Computed values

* Ti2Be2Ga (P4/mbm, no. 127), (301) face: r²SCAN work function 4.00 eV
* Ba6Cd2In (Fmmm, no. 69): r²SCAN density 4.50 g/cm³, energy above competing phases 6 meV/atom, cohesive energy 2.18 eV/atom, states at Fermi level 0.83 per eV per atom
* Ba4Cu (P63/mmc, no. 194): vdW-DF3-opt2 density 4.16 g/cm³, energy above competing phases 12 meV/atom, states at Fermi level 1.20 per eV per atom
* NaLaPb2 (P4/mmm, no. 123), (211) face: r²SCAN surface energy 0.59 J/m²
* La6Ir3Pt (R3, no. 146): r²SCAN volume 27.1 Å³ per atom
* NbPtTe5 (Cmcm): r2SCAN+rVV10 density 7.81 g/cm³, energy above competing phases -2 meV/atom, cohesive energy 4.07 eV/atom, states at Fermi level 0.21 per eV per atom
* AlZr4N3 (P63/mmc, no. 194): r2SCAN+rVV10 formation energy -1.64 eV per atom
* Mn3Ir5 (Cmmm, no. 65): r²SCAN bulk modulus 248 GPa
* ZnMoN2 (P63mc, no. 186), compare: mixture: LDA against the same mixture relaxed again energy in LDA above the mixture of its competing phases -41 meV per atom
* SnGeTe2 (Pm): r2SCAN+rVV10 density 6.13 g/cm³, energy above competing phases 34 meV/atom, cohesive energy 3.25 eV/atom
* Ti3Mn2Au (P4/mmm, no. 123): r²SCAN net magnetic moment 0.00 μB per atom
* Sc8Ga7RhF48 (R-3, no. 148), spin polarisation off: r2SCAN+U density 3.63 g/cm³
* Mo2MnB2 (P4/mbm, no. 127): r²SCAN volume 10.7 Å³ per atom
* Pr3Th5As8 (R-3m): r²SCAN density 8.23 g/cm³, energy above competing phases 2 meV/atom, states at Fermi level 0.39 per eV per atom
* Sc3ZrBN3 (Pm-3m, no. 221), (100) face: RPBE adsorption energy of CO by RPBE -2.804 eV
* Zr36CrGe17N18 (P-6m2, no. 187): r²SCAN formation energy -1.25 eV per atom
* Tb3NS3 (Pnma): the study of doping limits (r2SCAN, against HSE06's band edges) n-type doping limit below the conduction-band bottom -0.817 eV, p-type doping limit above the valence-band top 1.12 eV
* K2SnTe3 (P-1, no. 2): HSE volume 42.2 Å³ per atom [lab value: K2SnTe3 (Cmce): volume = 36.01 Å³/atom (170 K, diffraction)]
* LiSrGaN2 (C2/m, no. 12): r²SCAN net magnetic moment 0.00 μB per atom
* LiCuSb (F-43m, no. 216): r²SCAN volume 18.1 Å³ per atom
* AgZnGaSe3 (I-42d, no. 122), (105) face: r2SCAN+rVV10 surface energy 0.51 J/m²
* Ni7FeTa16O48 (C2/m): r2SCAN+U largest atomic moment 3.47 μB, magnetisation 0.03 T, lead of parallel spins over the best other order -4 meV per magnetic atom
* Y8C3O2 (C2/m, no. 12), (110) face: r2SCAN+rVV10 work function 3.18 eV
* In3GeO6 (Cmc21), (110) surface: r²SCAN surface energy 0.46 J/m²